β-indium monoselenide in P63/mmc, external pressure of 0.5 GPa by evGW0@PBEsol → calculated direct gap Eg,dir 1.220 eV [experiment: InSe (P63/mmc) at ambient pressure: band gap 1.28 eV]
CoPd2 in Immm by r2SCAN → total magnetic moment per atom 0.91 μB/atom